r2SCAN+rVV10 gives Mg2CdSn3O6 [P1, #1] a calculated largest spacing between adjacent energy levels near the Fermi level of 1.928 eV and a calculated E_LUMO − E_HOMO of 1.928 eV.
HSE06 predicts that a neutral In-site vacancy in Li2In2STe3 [C2, #5] (32-atom host supercell) has a calculated largest spacing between adjacent energy levels near the Fermi level of 1.070 eV, a calculated E_LUMO − E_HOMO of 1.070 eV, a total spin magnetic moment of the cell of 1 Bohr magnetons and a largest local spin magnetic moment μ_spin of 0.295 Bohr magnetons.
HISS predicts that Ca on the Ba site (site 2 of 2) in Ba2BiNbO6 [C2/c, #15] (1 out of 8) has a calculated largest spacing between adjacent energy levels near the Fermi level of 4.539 eV and a calculated E_LUMO − E_HOMO of 4.539 eV. Measurements on Ba2BiNbO6 (double perovskite, R-3) find a band gap of 2.8 eV (film, 300 K, UV-vis-NIR absorption).
HSE06 gives P substituting for N in H4FeNBr3 [P63] (1 in 4) (remark: doubtful) a calculated largest spacing between adjacent energy levels near the Fermi level of 2.753 eV.
PBEsol gives half-Heusler ZrPdGe [F-43m, #216] a calculated largest spacing between adjacent energy levels near the Fermi level of 0.683 eV and a calculated E_LUMO − E_HOMO of 0.683 eV.
r2SCAN gives Tl substituting for In in delafossite AgInO2 [R-3m] (1 in 7) a calculated largest spacing between adjacent energy levels near the Fermi level of 0.495 eV and a calculated E_LUMO − E_HOMO of 0.495 eV. In experiments on undoped AgInO2 (α, delafossite, R-3m), the band gap is 1.92 eV.
PBEsol predicts that Zr substituting for La (site 1 of 2) in La2TaNbO8 [P2] (1 in 4) has a calculated largest spacing between adjacent energy levels near the Fermi level of 3.169 eV and a calculated E_LUMO − E_HOMO of 0.000 eV.
LDA gives a neutral Zn-on-Ti antisite defect in zinc fluorotitanate [Fm-3m, #225] (32-atom host supercell) (remark: doubtful: the moment doesn't fit the electron count, so bands are partly filled on this k-mesh) a calculated largest spacing between adjacent energy levels near the Fermi level of 4.022 eV and a calculated E_LUMO − E_HOMO of 0.000 eV.
DD-PBE0 gives Sc on the Cu site in copper(I) dicyanamide [Cmcm, #63] (16.7% Sc substitution) a calculated largest spacing between adjacent energy levels near the Fermi level of 1.825 eV.
DSH gives Sc2CrSbO8 [Cmmm, #65] (remark: doubtful) a calculated largest spacing between adjacent energy levels near the Fermi level of 1.064 eV.
HSE06 predicts that a neutral S vacancy (5-fold site) in BaCaZnS3 [Cmcm] (36-atom cell) has a calculated largest spacing between adjacent energy levels near the Fermi level of 1.865 eV and a calculated E_LUMO − E_HOMO of 1.865 eV.
DSH predicts that MgO8Cl2 [P21/c, #14] has a calculated largest spacing between adjacent energy levels near the Fermi level of 11.38 eV and a calculated E_LUMO − E_HOMO of 11.38 eV.
r2SCAN gives Cd on the Na site (site 2 of 2) in Na2YInI6 [R3, #146] (1 out of 6) a calculated largest spacing between adjacent energy levels near the Fermi level of 1.274 eV and a calculated E_LUMO − E_HOMO of 0.513 eV.
HSE06 gives As substituting for Se (next to 4 Zn) in Cd2Zn2SSe3 [P3m1] (1 in 12) (remark: doubtful: the k-mesh, or the interpolation on it, may be too coarse) a calculated largest spacing between adjacent energy levels near the Fermi level of 1.625 eV.
LDA predicts that Sb on the P site in Be2PN3 [Cmc21, #36] (1 out of 6) has a calculated largest spacing between adjacent energy levels near the Fermi level of 3.977 eV and a calculated E_LUMO − E_HOMO of 3.977 eV.
HSE06 gives B on the C site in TiC2O6 [P21/c, #14] (25% B substitution) a calculated largest spacing between adjacent energy levels near the Fermi level of 2.057 eV, a calculated E_LUMO − E_HOMO of 1.961 eV, a total spin magnetic moment of the cell of 1 Bohr magnetons and a largest local spin magnetic moment μ_spin of 0.348 Bohr magnetons.
HSE06 predicts that Li on the Pb site in PbCdZn2Se4 [I-4, #82] (1 out of 4) has a calculated largest spacing between adjacent energy levels near the Fermi level of 1.479 eV and a calculated E_LUMO − E_HOMO of 0.000 eV.
DD-PBE0 gives N on the O site (site 1 of 2) in K2Zn3O4 [C2/c, #15] (1 out of 16) (remark: doubtful) a calculated largest spacing between adjacent energy levels near the Fermi level of 3.087 eV.
HSE06 predicts that S on the O site (6-fold site) in BaMgO2 [P4/nmm, #129] (1 out of 16) has a calculated largest spacing between adjacent energy levels near the Fermi level of 4.016 eV and a calculated E_LUMO − E_HOMO of 4.016 eV.
HSE06 predicts that neutral O at an interstitial site in ZnGa2SnN4 [I-4, #82] (40-atom host supercell) has a calculated largest spacing between adjacent energy levels near the Fermi level of 1.877 eV and a calculated E_LUMO − E_HOMO of 1.877 eV.
r2SCAN predicts that Sn on the P site (site 2 of 4) in Ga6AlP4As3 [Imm2, #44] (1 out of 8) has a calculated largest spacing between adjacent energy levels near the Fermi level of 0.998 eV and a calculated E_LUMO − E_HOMO of 0.000 eV.
HSE06 gives Zn on the Li site in LiTlSSe [I212121, #24] (6.25% Zn substitution) a calculated largest spacing between adjacent energy levels near the Fermi level of 1.733 eV and a calculated E_LUMO − E_HOMO of 0.000 eV.
r2SCAN gives MgHg2Te3 [Imm2, #44] (remark: doubtful) a calculated largest spacing between adjacent energy levels near the Fermi level of 0.570 eV and a calculated E_LUMO − E_HOMO of 0.570 eV.
DD-RSH-CAM predicts that Bi2InSe4Cl [C2/m, #12] (remark: doubtful: the k-points may have missed a band edge, or a crossing of bands) has a calculated largest spacing between adjacent energy levels near the Fermi level of 1.802 eV and a calculated E_LUMO − E_HOMO of 1.802 eV.
HSE06 gives B on the Si site (site 1 of 3) in ordered Ge0.7Si0.3 [Cm, #8] (1 out of 9) a calculated largest spacing between adjacent energy levels near the Fermi level of 0.848 eV and a calculated E_LUMO − E_HOMO of 0.000 eV.
HSE12s gives a neutral Al vacancy (4-fold site) in InAl2B3N6 [Cm] (36-atom cell) (remark: doubtful: the moment doesn't fit the electron count, so bands are partly filled on this k-mesh) a calculated largest spacing between adjacent energy levels near the Fermi level of 1.412 eV, a calculated E_LUMO − E_HOMO of 0.000 eV, a total spin magnetic moment of the cell of 2 Bohr magnetons and a largest local spin magnetic moment μ_spin of 0.585 Bohr magnetons.
HSE06 predicts that In5Ga2P4As3 [Cm] has a calculated largest spacing between adjacent energy levels near the Fermi level of 0.621 eV and a calculated E_LUMO − E_HOMO of 0.621 eV.
mTASK predicts that Bi substituting for Sn (4-fold site) in CaSn2S4 [Ama2] (6.25% Bi) has a calculated largest spacing between adjacent energy levels near the Fermi level of 1.345 eV and a calculated E_LUMO − E_HOMO of 0.000 eV.
HSE06 gives Sn on the Al site (site 2 of 3) in InAl3P3As [P1, #1] (1 out of 12) a calculated largest spacing between adjacent energy levels near the Fermi level of 2.056 eV and a calculated E_LUMO − E_HOMO of 0.000 eV.
HSE03 predicts that Cs2Al2As2O9 [P-1, #2] has a calculated largest spacing between adjacent energy levels near the Fermi level of 5.640 eV and a calculated E_LUMO − E_HOMO of 5.640 eV.
HSE12s predicts that a neutral F-site vacancy in RbLiPdF6 [P312, #149] (27-atom host supercell) has a calculated largest spacing between adjacent energy levels near the Fermi level of 4.114 eV, a calculated E_LUMO − E_HOMO of 4.114 eV, a total spin magnetic moment of the cell of 1 Bohr magnetons and a largest local spin magnetic moment μ_spin of 0.630 Bohr magnetons.
HSE06 predicts that a neutral Se vacancy (site 1 of 2) in Ba3SSe2 [C2/c] (36-atom cell) (remark: doubtful: a hybrid seldom loses a moment, so this one has probably kept a false state from its start) has a calculated largest spacing between adjacent energy levels near the Fermi level of 2.763 eV, a total spin magnetic moment of the cell of 0.000 Bohr magnetons and a largest local spin magnetic moment μ_spin of 0.000 Bohr magnetons.